DFT results

tetragonal BaO2 (I4/mmm), +1.8% shear strain between [001] and [100]
functional: PBEsol+D3(BJ)
directional harmonic mean hole mass ⟨1/m$_{h}$*⟩⁻¹: 3.080 m_e

trigonal LuYIn$_{2}$O$_{6}$ (P3m1, No. 156), pressurized to 9 GPa
functional: HSE06@PBE
theoretical smallest valence-to-conduction band gap at the same k-point: 3.479 eV

tetragonal BaSr$_{2}$Hf$_{3}$O$_{9}$ (P4/mmm, No. 123)
functional: MACE-MPA-0+D3(BJ) (machine-learned potential)
enthalpy of formation: -3.6 eV atom⁻¹

tetragonal Y$_{3}$Si$_{2}$F (P$\bar{4}$m2, No. 115)
functional: GGA-PBE
electronic density of states near the Fermi level (within about 0.2 eV): 0.756 states/eV per atom

cubic europium(II) oxide (EuO) (Fm$\bar{3}$m, No. 225), -1% strain applied along the [111] axis
functional: MACE-MPA-0 (machine-learned potential)
atomic volume: 16 A^3/atom
measured: unstrained EuO (Fm-3m): volume = 17.01 Å³/atom (diffraction)

GaAlO3 (R3), +2.25% biaxial strain in the (0001) plane, other dimensions held
functional: GGA-PBE
remark: doubtful
directional harmonic mean hole mass ⟨1/m$_{h}$*⟩⁻¹: 2.397 m_e

tetragonal tungstic oxide (P4/nmm, No. 129), -0.75% (001) biaxial strain
functional: GGA-PBEsol
remark: doubtful
directional harmonic mean hole mass ⟨1/m$_{h}$*⟩⁻¹: 1.634 m_e

tetragonal Mg$_{2}$HgSeTe$_{2}$ (I$\bar{4}$m2, No. 119), +3.6% (001) biaxial strain
functional: PET-MAD-S 1.6 (machine-learned potential)
atomic volume: 32 A^3/atom

trigonal K$_{2}$PdC$_{2}$ (P$\bar{3}$m1, No. 164)
functional: GW (G₀W₀@LDA)
theoretical smallest valence-to-conduction band gap at the same k-point: 2.004 eV
measured: smallest direct gap = 2.55 eV (powder, diffuse reflectance)

cubic Ba$_{2}$ScSbS$_{6}$ (Fm$\bar{3}$m, No. 225)
functional: DFT-LDA
atomic volume: 24 A^3/atom

monoclinic Na$_{2}$TiO$_{3}$ (C2/c, No. 15), +1% strain along [001], no Poisson relaxation
functional: GGA-PBEsol
nearest-neighbor distance averaged over all atoms: 2.074 Å
d$_{min}$(Ti–first shell): 1.973 Å
longest Ti–X distance (X = first-shell neighbor): 2.013 Å

trigonal PdBi$_{2}$ (P31m, No. 157)
functional: MACE-MPA-0 (machine-learned potential)
enthalpy of formation: -0.2 eV atom⁻¹

tetragonal Fe$_{2}$SeTe (P4mm, No. 99), -2.4% (001) biaxial strain
functional: rev-vdW-DF2
unit cell dimension a: 3.479 Å
c-axis lattice parameter: 6.247 Å
mass density: 6.991 g/cm³
nearest-neighbor distance averaged over all atoms: 2.428 Å
d$_{min}$(Fe–first shell): 2.383 Å
longest Fe–X distance (X = first-shell neighbor): 2.564 Å

orthorhombic zinc metasilicate (ZnSiO$_{3}$) (Pmn2$_{1}$, No. 31)
functional: optB88-vdW
electron effective mass: 0.42 m_e

orthorhombic calcium ruthenium trioxide (CaRuO$_{3}$) (Pnma, No. 62), -1.6% strain applied along the [100] axis
functional: GGA-PBEsol
theoretical energy band gap: 0.0 eV
measured: unstrained CaRuO3 (Pnma): band gap = 0 eV (a metal, no gap)

trigonal In$_{3}$PAs$_{2}$ (P3m1, No. 156), -1% strain applied along the [0001] axis
functional: HSE
theoretical energy band gap: 0.3 eV
measured: unstrained In3PAs2 (alloy, F-43m): band gap = 0.7 eV (0 K, transmission edge and photoluminescence)

In3GaTe2Se2 (C2), -2.4% uniaxial strain along [001]
functional: LAK
atomic volume: 35 A^3/atom

YHF2 (P4/mmm)
functional: GGA-PBE
electron effective mass: 1.87 m_e

tetragonal CsScCl$_{4}$ (P4$_{2}$/nmc, No. 137)
functional: rev-vdW-DF2
remark: doubtful
electron effective mass: 3.47 m_e

monoclinic ScYAl$_{2}$N$_{4}$ (Pm, No. 6)
functional: HSE
theoretical energy band gap: 3.4 eV

triclinic Al$_{5}$GaAs$_{4}$Sb$_{2}$ (P1, No. 1), +2% (100) biaxial strain
functional: CHGNet 0.3.0 (machine-learned potential)
atomic volume: 26 A^3/atom

tetragonal lead zirconate titanate 50/50 (Pb$_{2}$ZrTiO$_{6}$) (P4mm, No. 99)
functional: r²SCAN
polycrystalline shear modulus in the Voigt-Reuss-Hill approximation: 46.30 GPa
isotropic Young's modulus in the Voigt–Reuss–Hill (VRH) scheme: 121.5 GPa
energy per atom referenced to the R3m structure: -9.71 meV per atom
ν$_{H}$: 0.312
v$_{L}$ (polycrystal): 4.654 km/s
measured: PbZr0.5Ti0.5O3 (alloy): shear modulus = 30 GPa (ceramic, sample possibly porous)

monoclinic Mo$_{12}$Pt$_{2}$AgAl (P2/m, No. 10), -2% (010) biaxial strain
functional: GGA-PBE
electronic density of states near the Fermi level (within about 0.4 eV): 0.804 states/eV per atom
E$_{strained}$ − E$_{unstrained}$: 21.06 meV per atom
⟨σ$_{∥}$⟩ (tension positive): -10.98 GPa

orthorhombic Ta$_{2}$IrCo$_{5}$ (Amm2, No. 38)
functional: MACE-MPA-0 (machine-learned potential)
enthalpy of formation: -0.3 eV atom⁻¹

cubic trimanganese silicide (Mn$_{3}$Si) (Pm$\bar{3}$m, No. 221), with the lattice vectors of Ni$_{3}$Si
functional: GGA-PBEsol
electronic density of states near the Fermi level (within about 0.2 eV): 0.998 states/eV per atom
electron spin polarization in an energy window around E$_{F}$: 54.05 %
polycrystalline shear modulus in the Voigt-Reuss-Hill approximation: 91.86 GPa
isotropic Young's modulus in the Voigt–Reuss–Hill (VRH) scheme: 250.9 GPa
elastic tensor component C$_{11}$: 348.3 GPa
elastic tensor component C$_{12}$: 292.3 GPa

trigonal SnPtS$_{4}$ (P$\bar{3}$m1, No. 164), +2.25% (0001) biaxial strain
functional: PBE+D3(BJ)
atomic volume: 20 A^3/atom

cubic La$_{2}$CuTiS$_{6}$ (Fm$\bar{3}$m, No. 225)
functional: GGA-PBEsol
atomic volume: 20 A^3/atom

tetragonal NaTl$_{2}$MnO$_{3}$ (P4$_{2}$/mnm, No. 136)
functional: r²SCAN
largest on-site spin moment: 3.640 Bohr magnetons

rocksalt indium(III) nitride (Fm$\bar{3}$m, No. 225), with the lattice vectors of ZrN
functional: GGA-PBE
ν$_{H}$: 0.273
v$_{L}$ (polycrystal): 6.564 km/s
transverse elastic wave velocity in the polycrystal: 3.667 km/s
Debye temperature from elastic constants: 528.8 K
measured: unstrained InN (P63mc): Debye temperature = 660 K (298 K)

tetragonal BaCaCr$_{2}$O$_{6}$ (P4/mmm, No. 123), NSP calculation
functional: GGA-PBE
theoretical energy band gap: 0.0 eV

FeCo2Ni (R-3m)
functional: r²SCAN+rVV10
electronic density of states near the Fermi level (within about 0.2 eV): 1.035 states/eV per atom
Fermi-surface average of v$_{F}$: 2.814 10⁵ m/s
electron spin polarization in an energy window around E$_{F}$: -75.05 %
largest on-site spin moment: 2.789 Bohr magnetons

rhombohedral ScSbSeTe$_{2}$ (R3m, No. 160)
functional: DFT-LDA
elastic tensor component C$_{44}$: 33.89 GPa
ν$_{H}$: 0.238
v$_{L}$ (polycrystal): 3.740 km/s
transverse elastic wave velocity in the polycrystal: 2.192 km/s
Debye temperature from elastic constants: 240.1 K